{"compound": "InAlO₃", "space_group": "I4/mcm", "method": "DFT (PBEsol)", "lowest zone-centre optic mode frequency (negative when imaginary) [cm-1]": -274.5}
{"compound": "Sr₂Ta₂O₇", "space_group": "Fd3̄m", "system": "cell parameters taken from Ca₂Ta₂O₇", "method": "DFT (PBE)", "lowest zone-centre optic mode frequency (negative when imaginary) [cm-1]": 60.05, "mean clamped-ion dielectric constant": 4.947, "long-wavelength index of refraction (isotropic average)": 2.224, "signed birefringence (n_ε − n_ω)": 0.000}
{"compound": "B20 CoSi", "system": "(001) plane strained biaxially by -2%", "method": "DFT (PBEsol)", "lowest zone-centre optic mode frequency (negative when imaginary) [cm-1]": 206.9}
{"compound": "cubic SrTiO3", "space_group": "Pm-3m", "system": "+2% biaxial strain in the (001) plane", "method": "DFT (LDA)", "lowest zone-centre optic mode frequency (negative when imaginary) [cm-1]": -159.3, "mean clamped-ion dielectric constant": 6.414, "observed": "unstrained SrTiO3 (cubic perovskite, Pm-3m): electronic permittivity = 5.1 (single crystal, ellipsometry)"}
{"compound": "PdNi₃GeSi", "space_group": "Pmma", "method": "PET-OMat-S (machine-learned potential)", "lowest zone-centre optic mode frequency (negative when imaginary) [cm-1]": -50.72}
{"compound": "ordered Mg₀.₅Zn₀.₅O", "space_group": "P4̄m2", "system": "under +3.6% shear between [110] and [001]", "method": "rigid-ion Morse (force field)", "lowest zone-centre optic mode frequency (negative when imaginary) [cm-1]": 125.7}
{"compound": "2H-CuInO₂", "system": "under +2.4% shear between [112̄0] and [0001]", "method": "PET-OMAD-S (machine-learned potential)", "lowest zone-centre optic mode frequency (negative when imaginary) [cm-1]": 36.94}
{"compound": "Hf₄Zr₂SiGeO₁₆", "space_group": "P4̄m2", "method": "MACE-MPA-0+D3(BJ) (machine-learned potential)", "lowest zone-centre optic mode frequency (negative when imaginary) [cm-1]": -70.81}
{"compound": "LaPd2As2", "space_group": "I4/mmm", "system": "+2% biaxial strain in the (001) plane, other dimensions held", "method": "DFT (PBE)", "lowest zone-centre optic mode frequency (negative when imaginary) [cm-1]": 17.03}
{"compound": "KMgScN₂", "space_group": "P4̄m2", "system": "uniaxial [001] strain of +1.6%", "method": "AM05", "lowest zone-centre optic mode frequency (negative when imaginary) [cm-1]": 53.49}
{"compound": "AgHF₂", "space_group": "R3̄m", "method": "PBE+D4", "lowest zone-centre optic mode frequency (negative when imaginary) [cm-1]": 107.7, "mean clamped-ion dielectric constant": 2.373, "long-wavelength index of refraction (isotropic average)": 1.540}
{"compound": "ordered Si₀.₅Ge₀.₅", "space_group": "Pmma", "system": "uniaxial [001] strain of -0.8%", "method": "GFN1-xTB (tight binding)", "lowest zone-centre optic mode frequency (negative when imaginary) [cm-1]": 82.63}